1. PdNi₃ in R-3m, AFM, alternating (11-20) planes: DFT (PBE) volume per atom 12.1 Å^3/atom
2. germanium carbide in Pm, +2% uniaxial deformation along [100]: r2SCAN meta-GGA volume per atom 12.7 Å^3/atom
3. ScLuAlInO6 in R3: DFT (PBE) volume per atom 12.9 Å^3/atom
4. hafnium titanate in P2₁/c, -1% uniaxial deformation along [100]: DFT (PBEsol) volume per atom 11.3 Å^3/atom
5. MnFeNi₂ in C2/m, +1% uniaxial deformation along [100]: MEAM (force field) (remark: not the ground state) volume per atom 11.6 Å^3/atom
6. CaPbTi₂S₆ in P4/mmm: PET-OMat-S (machine-learned potential) volume per atom 21.5 Å^3/atom
7. rock-salt LaTe in Fm-3m: r2SCAN meta-GGA volume per atom 34.2 Å^3/atom; vs measured: volume 33.22 Å³/atom (diffraction)
8. WTi2SnS8 in C2/m: GFN1-xTB (tight binding) volume per atom 18.6 Å^3/atom
9. HfZr₂TiO₈ in Pm, +3.6% uniaxial deformation along [100]: DFT (PBEsol) volume per atom 19.8 Å^3/atom
10. SrTiO3 in Amm2: MACE-MPA-0 (machine-learned potential) volume per atom 12.4 Å^3/atom; vs measured: SrTiO3 (Pm-3m): volume 11.85 Å³/atom (diffraction)
11. CuPt-ordered Ga₂PAs in R3m, +1.5% uniaxial deformation along [0001]: GFN1-xTB (tight binding) volume per atom 23.4 Å^3/atom
12. LaPrCl₆ in P-6, under biaxial strain of +1.6% in the (0001) plane: PET-OMat-S (machine-learned potential) volume per atom 27.4 Å^3/atom
13. Janus SnSSe, +2.4% uniaxial deformation along [11-20]: PBE+D3 volume per atom 25.2 Å^3/atom
14. IrAgCuAl9 in P4mm, +0.75% biaxial strain in the (001) plane: DFT (PBEsol) volume per atom 15.3 Å^3/atom
15. Rh5B4 in P63/mmc, at 5 GPa: DFT (PBEsol) volume per atom 10.4 Å^3/atom; vs measured: Rh5B4 (P63/mmc) at ambient pressure: volume 10.72 Å³/atom (diffraction)
16. stannite copper zinc tin sulfide, -1.6% uniaxial deformation along [001]: DFT (PBEsol) volume per atom 19.4 Å^3/atom; vs measured: unstrained Cu2ZnSnS4 (I-4): volume 20.02 Å³/atom (293 K, diffraction)
17. CaGa₅ in F-43m: PBE+D4 volume per atom 19.8 Å^3/atom
18. MgCd2S3 in P63mc, at 6 GPa: SevenNet-l3i5 (machine-learned potential) volume per atom 23.0 Å^3/atom
19. TiRuO₄ in P-42₁m, +1% uniaxial deformation along [001]: DFT (PBE) volume per atom 10.7 Å^3/atom
20. Tl4Ga4SSe7 in P3m1: PBE+D3(BJ) volume per atom 27.2 Å^3/atom
21. AuGaSeTe in P-6m2, under 1 GPa pressure: PBE+D3(BJ) volume per atom 27.1 Å^3/atom
22. Fe₂CoPd in P2/m: PET-OMat-S (machine-learned potential) volume per atom 12.6 Å^3/atom
23. CdZn₃S₂Te₂ in Cmm2, under biaxial strain of +1% in the (010) plane: Stillinger-Weber (force field) volume per atom 25.6 Å^3/atom
24. FeNiB in Fmmm, +1.5% uniaxial strain along [001]: MACE-MPA-0 (machine-learned potential) volume per atom 9.0 Å^3/atom